DFT results

compound	symmetry	method	atomic volume [Å³ per atom]	expt.
Tl2ZrO3	P21/m	vdW-DF-cx	18	-
La$_{2}$O$_{4}$Zn	Pnma	r2SCANh	17	-
Ni7GaSi16	Fm-3m	r²SCAN	14	-
ordered BeSe$_{0.5}$S$_{0.5}$	P$\bar{4}$m2	r2SCANh	16	-
wurtz-stannite CdLi$_{2}$S$_{4}$Sn	-	r²SCAN	23	volume 22.48 Å³/atom (296 K, diffraction)
O$_{6}$Sc$_{5}$	C2/m	r²SCAN	12	-
V64Al31C32Sb	P-6m2	r²SCAN	12	-
Mo$_{6}$O$_{72}$ScY$_{35}$	P1	r²SCAN	13	-
K3GaS3	P21/c	HSE06	29	-
Heusler InPt$_{2}$Sc	-	r2SCAN+rVV10	17	-
O$_{9}$Sr$_{2}$V$_{3}$	Cc	r2SCAN+U	13	-
scheelite scandium orthovanadate	-	r2SCAN+rVV10	10	ScVO4 (I41/amd): volume 11.72 Å³/atom (diffraction)
B$_{2}$CoFe$_{4}$P	I4/mcm	r²SCAN	9	-
Br$_{2}$C$_{2}$N$_{2}$O$_{2}$	P2$_{1}$/c	r2SCAN+rVV10	17	-
C$_{4}$HfNb$_{3}$	Pm$\bar{3}$m	LDA	11	-
Fe$_{2}$(C$_{2}$O$_{4}$)(HPO$_{4}$)$_{2}$·2H$_{2}$O	P$\bar{1}$	r2SCAN+U+rVV10	10	volume 10.45 Å³/atom (293 K, diffraction)